PdIn₂F₅ (space group P4/mmm, #123), (001) plane strained biaxially by +2% by MVS → average DOS within approximately ±0.2 eV of the Fermi level 0.107 states/eV per atom
TaAgZn₆ (space group P4/mmm, #123) by DFT (LDA) → average DOS within approximately ±0.2 eV of the Fermi level 0.381 states/eV per atom
Ba₂Ca₂ZnCu (space group Pm, #6), using the Ba₂Ca₂ZnCd cell parameters by DFT (LDA) (remark: doubtful: it relaxed to a cell whose proportions differ from the given one's by over 8%) → average DOS within approximately ±0.2 eV of the Fermi level 0.937 states/eV per atom
CdZn₂BiSb (space group P3̄m1, #164), (0001) plane strained biaxially by -0.5% by N12 → average DOS within approximately ±0.2 eV of the Fermi level 0.344 states/eV per atom, strain-induced change in total energy 0.459 meV per atom, mean biaxial stress (tension positive) -0.424 GPa
hcp Ru (space group P6₃/mmc, #194), +1.6% (0001) biaxial strain, out-of-plane dimension fixed by sX-LDA → average DOS within approximately ±0.2 eV of the Fermi level 0.687 states/eV per atom, ⟨vF⟩ 8.594 10⁵ m/s
Hf3Zr3PtSb2 (space group P-62m), +1% biaxial strain in the (0001) plane by DFT-PBEsol → average DOS within approximately ±0.2 eV of the Fermi level 0.560 states/eV per atom, strain-induced change in total energy 3.071 meV per atom, mean biaxial stress (tension positive) 2.369 GPa
Ni2B (space group I4/mcm), +0.5% uniaxial strain along [001] by DFT (r2SCAN) → average DOS within approximately ±0.2 eV of the Fermi level 0.580 states/eV per atom, strain-induced change in total energy 0.200 meV per atom, σ (uniaxial, tension positive) 1.477 GPa
ScPt₅Sb (space group P4/mmm, #123) by OFR2 → average DOS within approximately ±0.2 eV of the Fermi level 0.170 states/eV per atom
Ge₃Si₃C₄ (space group R3m, #160), external pressure of 4 GPa by r²SCAN+rVV10 → average DOS within approximately ±0.2 eV of the Fermi level 0.198 states/eV per atom
MgZrCo₂ (space group Fm3̄m, #225), (110) plane strained biaxially by +3% by OFR2 → average DOS within approximately ±0.2 eV of the Fermi level 0.395 states/eV per atom, ⟨vF⟩ 3.079 10⁵ m/s
UFe₂P₂ (space group P4/nmm, #129) by DFT (LDA) → average DOS within approximately ±0.2 eV of the Fermi level 1.179 states/eV per atom, maximum spin magnetic moment on a single atom 0.001 μ_B
YMgAl4 (space group F-43m) by mBEEF → average DOS within approximately ±0.2 eV of the Fermi level 0.626 states/eV per atom
B1 UAs by mTASK → average DOS within approximately ±0.2 eV of the Fermi level 2.120 states/eV per atom, ⟨vF⟩ 1.193 10⁵ m/s, electron spin polarization in an energy window around EF 89.91 %, maximum spin magnetic moment on a single atom 2.514 μ_B [experimental value: ordered moment = 2.2 μB (for U)]
CuRu₄Ni₃ (space group P2/m, #10) by hybrid DFT (HSE06) → average DOS within approximately ±0.2 eV of the Fermi level 0.831 states/eV per atom, GH 116.6 GPa, Young's modulus (Voigt–Reuss–Hill average) 303.8 GPa, Poisson's ratio (Hill) 0.303, longitudinal acoustic velocity (polycrystalline average) 6.144 km/s, aggregate shear-wave velocity VS 3.265 km/s
Ge4SiC (space group P3m1), -3% biaxial strain in the (0001) plane, other dimensions held by hybrid DFT (HSE06) → average DOS within approximately ±0.2 eV of the Fermi level 0.112 states/eV per atom
Hf₆AlGaP (space group P6̄, #174) by hybrid DFT (HSE06) → average DOS within approximately ±0.2 eV of the Fermi level 0.396 states/eV per atom